Task: estimate the HSE06 hybrid DFT result for the (001) surface of K2VBr6 in C2/m (11.8 Å film).
Answer: total magnetic moment per atom 0.11 μB per atom

Q: What does r2SCAN meta-GGA give for Co2CuAg3Al4 in Amm2?
A: The total magnetic moment per atom is 0.38 μB per atom.

Q: What does N12 give for the (100) facet of FeSb2O6 in #136 (d_slab = 7.0 Å)?
A: The total magnetic moment per atom is 0.46 μB per atom.

Task: estimate the DFT-LDA result for the (110) facet of MgFeIr2 in #225 (d_slab = 8.5 Å).
Answer: total magnetic moment per atom 0.82 μB per atom

Task: estimate the r2SCAN meta-GGA result for the (010) facet of Fe3CoNi6 in #11 (d_slab = 8.0 Å).
Answer: total magnetic moment per atom 1.52 μB per atom

Q: What does HISS give for TiAu2 in #139?
A: The total magnetic moment per atom is 0.34 μB per atom.

Q: What does DFT (PBEsol) give for a (10-10) film of TaMoFe4 (about 8 Å thick, with Ru for the outermost Fe)?
A: The total magnetic moment per atom is 0.57 μB per atom.

Q: What does r2SCAN meta-GGA give for the (010) surface of Mn2Ag2AlS6 in C2/m (15.2 Å film)?
A: The total magnetic moment per atom is 0.64 μB per atom.

Task: estimate the HSE06 hybrid DFT result for MnAgIn2SeS3 in #8.
Answer: total magnetic moment per atom 0.57 μB per atom

As measured, PuSb (Fm-3m) has a saturation moment per atom of 0.34 μB (single crystal, 5 K, SQUID magnetization).
Q: What does HSE06 hybrid DFT give for PuSb in #225 (remark: doubtful: the cells may be in different spin or electronic states, so their differences needn't come from the stated change)?
A: The total magnetic moment per atom is 2.53 μB per atom.

Task: estimate the r²SCAN+rVV10 result for the (110) facet of MnRuIrGe in #216 (d_slab = 8.5 Å).
Answer: total magnetic moment per atom 0.89 μB per atom

Task: estimate the DFT (PBEsol) result for FeCoNi3 in #63.
Answer: total magnetic moment per atom 1.24 μB per atom

Task: estimate the DFT-LDA result for FeCoNi2 in #164.
Answer: total magnetic moment per atom 1.32 μB per atom

Q: What does DFT (PBEsol) give for a (10-10) film of Fe6Co5Ni (about 10 Å thick ({211} on the underlying cubic axes))?
A: The total magnetic moment per atom is 2.15 μB per atom.

Task: estimate the mBEEF result for EuIrPt in #74.
Answer: total magnetic moment per atom 2.23 μB per atom

Task: estimate the optB88-vdW result for TaFe2Pt in #119.
Answer: total magnetic moment per atom 0.89 μB per atom

Task: estimate the PBEsol+SOC result for the (110) surface of RhCo in P4/mmm (9.2 Å film).
Answer: total magnetic moment per atom 1.31 μB per atom

Q: What does HSE06 hybrid DFT give for the (110) facet of Ru2CoCuAl2 in #123 (d_slab = 6.1 Å) (remark: doubtful)?
A: The total magnetic moment per atom is 0.64 μB per atom.

Q: What does DFT-LDA give for a sheet of RuInI6 in C2 (1 layer)?
A: The total magnetic moment per atom is 0.12 μB per atom.

Q: What does HSE06 hybrid DFT give for ordered HfTa0.5Nb0.5CrN3 in #5?
A: The total magnetic moment per atom is 0.49 μB per atom.

Task: estimate the DFT-LDA result for ScTiCo2 in #225.
Answer: total magnetic moment per atom 0.00 μB per atom

Q: What does r²SCAN+rVV10 give for Co3CuNi in Cm?
A: The total magnetic moment per atom is 1.24 μB per atom.

Task: estimate the r2SCAN meta-GGA result for RuI3 in #162.
Answer: total magnetic moment per atom 0.25 μB per atom

Q: What does rVV10 give for ordered CrTeBr0.5I0.5 in #25?
A: The total magnetic moment per atom is 1.01 μB per atom.